Benchmark for C3H6F3O3SSe2 (P-1)

Volume. Measurements give 12.73 Å³/atom (173 K, diffraction). Calculations give 12.23 Å³/atom with r2SCAN+rVV10.